With DFT-PBEsol, we obtain for Sr2TiRuO6 (I4/m) (+2.4% biaxial strain in the (001) plane) a net magnetic moment of 0.18 μB/atom.
With DFT-PBE, we obtain for Si₃TiO₈ (#65) (remark: doubtful) a hole mass (harmonic mean over directions) of 1.333 m_e.
Calculations on CrIn₂RbF₁₀ (#51) with PBE+U yield a volume of 15.0 Å³/atom.
Calculations on Zn₄CdMg₃Te₈ (#6) with DFT-PBE yield a hole mass (harmonic mean over directions) of 0.292 m_e.
Calculations on ordered Mg₀.₅Zn₀.₅O (#166) with vdW-DF-cx yield a formation energy of -2.25 eV/atom.
Calculations on SnZrPb₂O₆ (#160) ((0001) biaxial strain, ε = +0.8%) with GLLB-SC yield a calculated band gap of 5.15 eV.
With DFT-PBEsol, we obtain for TiMo2Ni9 (R3m) (-1% uniaxial strain along [0001]) a volume of 11.4 Å³/atom.
Calculations on AlBi₂ScO₆ (#146) with MACE-MPA-0 (machine-learned potential) (remark: doubtful: it relaxed to a cell whose proportions differ from the given one's by over 8%; without LO-TO splitting) yield a highest zone-center phonon frequency of 627 cm-1.
Calculations on Ti4Ga2CN (P-3m1) with SevenNet-0 (machine-learned potential) yield a volume of 13.5 Å³/atom.
With DFT (LDA), we obtain for a two-dimensional (2D) nanosheet of CuCa₂O₂Br₂ (in-plane strain: +0.8%, biaxial) a density of states within about 0.2 eV of the Fermi level of 0.134 states/eV per atom, an energy relative to the unstrained cell of 1.714 meV/atom and a mean in-plane stress, positive in tension of 1.552 N/m.
Calculations on Al2PAs (R3m) with GW (G0W0@PBE) yield a calculated band gap of 2.05 eV.
Calculations on NbMo (#123) (with the lattice vectors of MoNi) with r2SCAN+rVV10 yield a mean Fermi velocity of 5.134 10⁵ m/s.
Calculations on SnPbBa₂O₆ (#225) with SevenNet-l3i5+D3(BJ) (machine-learned potential) yield a volume of 15.4 Å³/atom.
Calculations on FeRuBi₂O₆ (#146) with MACE-MPA-0 (machine-learned potential) yield a bulk modulus of 104 GPa.
With DFT-PBEsol, we obtain for Al₂S₃ (#9) a calculated band gap of 2.81 eV. When Al2S3 (wurtzite) is measured, the band gap is 4.1 eV (298 K).
Calculations on ordered Sc₀.₇₅In₀.₂₅N (#221) with RPBE (remark: without LO-TO splitting) yield a highest zone-center phonon frequency of 507 cm-1.
Calculations on Sn₄ZnSeTe₄ (#107) with PET-MAD-S 1.6 (machine-learned potential) yield a formation energy of -0.27 eV/atom.
Calculations on Nb₂KCsO₆ (#123) with DFT-PBEsol yield a calculated smallest direct gap of 1.451 eV.
Calculations on monoclinic NbAlO₄ ([001] axis strained uniaxially by +0.5%) with CHGNet 0.3.0 (machine-learned potential) yield an energy relative to the unstrained cell of 0.214 meV/atom and a uniaxial stress, positive in tension of 1.036 GPa.
Calculations on Zr₂Ge₂TeO (#99) (5 GPa) with DFT-PBE yield a volume of 18.1 Å³/atom.
With MACE-MPA-0 (machine-learned potential), we obtain for ordered Rb₀.₅Li₀.₅F (#15) ([100] axis strained uniaxially by +1.6%) a volume of 17.1 Å³/atom. Measurements on unstrained Rb0.5Li0.5F (C2/c) find a volume of 15.92 Å³/atom (diffraction).
Calculations on Co₂ThGe₂ (#129) (FM) with DFT (LDA) yield a volume of 15.6 Å³/atom.
With GFN1-xTB (tight binding), we obtain for W2SSe3 (P-6m2) (P-6m2 order with 15% unlike pairs) an energy relative to the P3m1 order of -7.170 meV/atom.
Calculations on a sheet of PbSnO2 (+2% uniaxial strain in its plane, at right angles to a shortest lattice vector) with optB88-vdW yield a mean electron effective mass of 0.50 m_e.